First-principles data

1. Ir$_{4}$PdPt$_{3}$ (I4/mmm, tetragonal), at the lattice parameters of Co$_{4}$PdPt$_{3}$: HSEsol (remark: doubtful: it relaxed to a cell whose proportions differ from the given one's by over 8%) calculated E$_{g}$ 0.00 eV
2. Rh$_{2}$CuIn$_{3}$ (Cmmm, orthorhombic): DFT-HSE06 calculated E$_{g}$ 0.00 eV
3. CdGeAsSb (Cc, monoclinic): DFT-PBEsol calculated E$_{g}$ 0.00 eV
4. PtCu$_{2}$Al (F$\bar{4}$3m, cubic): HSE12s calculated E$_{g}$ 0.00 eV
5. V7Re (I4/mmm): DFT-HSE06 calculated E$_{g}$ 0.00 eV
6. SrCa$_{2}$NP (P4/mmm, tetragonal): mBEEF calculated E$_{g}$ 0.97 eV
7. ordered In$_{0.5}$Ga$_{0.5}$N (P$\bar{4}$m2, tetragonal): mBJ calculated E$_{g}$ 1.38 eV; vs measured: In0.5Ga0.5N (alloy, wurtzite, P63mc): band gap 1.75 eV (film, 295 K, optical absorption)
8. Cs2LiRhCl6 (P-3m1): DFT (LDA) calculated E$_{g}$ 1.58 eV
9. MgGa2HfO6 (R3): r²SCAN+D3(BJ) calculated E$_{g}$ 4.50 eV
10. Sc$_{2}$GaAlN$_{4}$ (C2/m, monoclinic), P = 8 GPa: DFT-HSE06 calculated E$_{g}$ 2.24 eV
11. Sn5GeSi3C (Cm), at 1.5 GPa: DFT-HSE06 calculated E$_{g}$ 0.00 eV
12. Nb6InSn (Pm-3), +1% uniaxial strain along [001]: DFT-PBEsol calculated E$_{g}$ 0.00 eV
13. Sr3PbSe4 (P4/mmm), +1% biaxial strain in the (001) plane, other dimensions held: vdW-DF2 calculated E$_{g}$ 1.49 eV
14. ZnPd$_{2}$Cu (Fm$\bar{3}$m, cubic): DFT-HSE06 calculated E$_{g}$ 0.00 eV
15. SnHg$_{2}$ZnTe$_{4}$ (P3m1, trigonal): DFT-HSE06 calculated E$_{g}$ 0.62 eV
16. Ta$_{3}$Ga (P4/mmm, tetragonal): DFT-HSE06 calculated E$_{g}$ 0.00 eV
17. MgTe (R3m): DFT-PBEsol calculated E$_{g}$ 2.37 eV; vs measured: MgTe (zincblende, F-43m): band gap 3.4 eV (direct, low temperature)
18. 2H-WSe$_{2}$: HSE06+D3(BJ) calculated E$_{g}$ 1.49 eV; vs measured: band gap 1.2 eV (indirect)
19. Ta$_{2}$AgCl$_{12}$ (P$\bar{1}$, triclinic): r²SCAN+D3(BJ) calculated E$_{g}$ 0.00 eV
20. YWN$_{3}$ (R3c, rhombohedral), uniaxially strained by -3% along [11$\bar{2}$0], zero transverse strain: DFT-HSE06 calculated E$_{g}$ 2.47 eV
21. Mg2NiO3 (Immm), -1% uniaxial strain along [100]: PBE0-1/3 calculated E$_{g}$ 7.26 eV
22. Hf$_{2}$ZrIn$_{3}$ (Cmmm, orthorhombic): HISS calculated E$_{g}$ 0.00 eV
23. ordered Mg$_{0.25}$Zn$_{0.75}$O (R$\bar{3}$m, rhombohedral): N12-SX calculated E$_{g}$ 3.38 eV; vs measured: Mg0.25Zn0.75O (alloy, wurtzite, P63mc): band gap 3.8 eV (film, 300 K, optical absorption)
24. CsLi2RhCl6 (R-3, rhombohedral): DFT-r2SCAN calculated E$_{g}$ 2.35 eV
25. As4S5 (P21): HSE06+D3(BJ) calculated E$_{g}$ 2.53 eV
26. La$_{2}$GaCu$_{3}$O$_{6}$ (C2/m, monoclinic): r²SCAN-L calculated E$_{g}$ 2.30 eV
27. VAs (I4$_{1}$md, tetragonal): DFT-r2SCAN calculated E$_{g}$ 0.00 eV; vs measured: VAs (Pnma): band gap 0 eV (metallic, no gap)
28. CaLaAg2 (Fm-3m): mBEEF calculated E$_{g}$ 0.00 eV
29. rhombohedral Sb$_{2}$Te$_{3}$ (R$\bar{3}$m, rhombohedral), under +3.6% shear between [1$\bar{1}$00] and [11$\bar{2}$0]: rVV10 calculated E$_{g}$ 0.00 eV; vs measured: unstrained Sb2Te3 (tetradymite, R-3m): band gap 0.3 eV (298 K)
30. beta-TaNO (P21/c), +1.6% biaxial strain in the (010) plane: DFT-PBEsol calculated E$_{g}$ 1.88 eV; vs measured: unstrained TaNO (P21/c): band gap 2.5 eV
31. KLiTe (Pnma, orthorhombic): DFT-PBEsol calculated E$_{g}$ 2.55 eV
32. MoSeTe (P3m1, trigonal): rVV10 calculated E$_{g}$ 0.00 eV